We ran PBEsol+D3(BJ) on Ca4Te3Se (space group Pm-3m, cubic) and found that its average volume per atom is 29 A^3/atom.

When Ta2Ti2PN3 (space group I4/mmm, tetragonal) is calculated with DFT-LDA, the average volume per atom is 11 A^3/atom.

We ran GGA-PBE on M-type LuTaO4 and found that its average volume per atom is 12 A^3/atom. When LuTaO4 (P2/c) is measured, the volume is 11.92 Å³/atom (diffraction).

We ran GGA-PBE on c-Si and found that its average volume per atom is 21 A^3/atom. Experimentally, it has a volume of 20.02 Å³/atom (300 K, diffraction).

We ran SevenNet-0 (machine-learned potential) on tantalum chromium nitride (TaCrN2) (space group P-6, hexagonal) and found that its average volume per atom is 10 A^3/atom.

When SnGe2Si5 (space group Amm2, orthorhombic) is calculated with r²SCAN, the average volume per atom is 22 A^3/atom.

When ZnSiN2 (space group P3m1, trigonal) is calculated with PET-OMat-S (machine-learned potential), the average volume per atom is 11 A^3/atom.

We ran MACE-MPA-0 (machine-learned potential) on ε-FeSi (space group P213) and found that its average volume per atom is 11 A^3/atom.

We ran GGA-PBE on indium oxide (In2O3) (space group C2/m, monoclinic) and found that its average volume per atom is 14 A^3/atom. In the lab, In2O3 (R-3c) shows a volume of 12.61 Å³/atom (diffraction).

We ran PET-OMat-S (machine-learned potential) on SiC3 (space group P-4m2, tetragonal) and found that its average volume per atom is 8 A^3/atom.

When TaV intermetallic (space group Pm-3m, cubic) is calculated with PET-OMat-S (machine-learned potential), the average volume per atom is 16 A^3/atom.

When magnesium manganese germanide (MgMn6Ge6) (space group P6/mmm, hexagonal) is calculated with GGA-PBEsol, the average volume per atom is 14 A^3/atom.

We ran DFT-LDA on MgCdTe2 (space group P3m1) and found that its average volume per atom is 33 A^3/atom.

When MnP-type ZrTe is calculated with GGA-PBE, the average volume per atom is 25 A^3/atom. In experiments on it, the volume is 24.20 Å³/atom (293 K, diffraction).

When sodium titanium molybdenum oxide (Na2TiMoO6) (space group R3, rhombohedral) is calculated with PET-MAD-S 1.6+D3(BJ) (machine-learned potential), the average volume per atom is 11 A^3/atom.

We ran MACE-MPA-0 (machine-learned potential) on TiW intermetallic (space group Pm-3m, cubic) and found that its average volume per atom is 16 A^3/atom.

We ran revPBE on Hg2PBr (space group R3m, rhombohedral) and found that its average volume per atom is 34 A^3/atom.

When B2 ZrRu (space group Pm-3m) is calculated with GGA-PBE, the average volume per atom is 17 A^3/atom. When it is measured, the volume is 17.16 Å³/atom (diffraction).

When lanthanum scandium niobium oxide (LaScNb2O8) (space group C2, monoclinic) is calculated with MACE-MPA-0 (machine-learned potential), the average volume per atom is 13 A^3/atom.

We ran GGA-PBEsol on platinum cobalt iridium silicide (Pt6CoIrSi8) (space group Cm, monoclinic) and found that its average volume per atom is 14 A^3/atom.

When CaHfO2Te (space group I4mm, tetragonal) is calculated with GGA-PBE, the average volume per atom is 18 A^3/atom.

We ran GGA-PBE on BaSrTi2O6 (space group Imm2) and found that its average volume per atom is 13 A^3/atom.

When alpha-Ti (space group P63/mmc) is calculated with GGA-PBE, the average volume per atom is 17 A^3/atom. Experimentally, Ti (P63/mmc) has a volume of 17.66 Å³/atom (diffraction).

We ran PBE+D3(BJ) on As2Te3 (space group C2/m, monoclinic) and found that its average volume per atom is 27 A^3/atom. In the lab, it shows a volume of 28.45 Å³/atom (diffraction).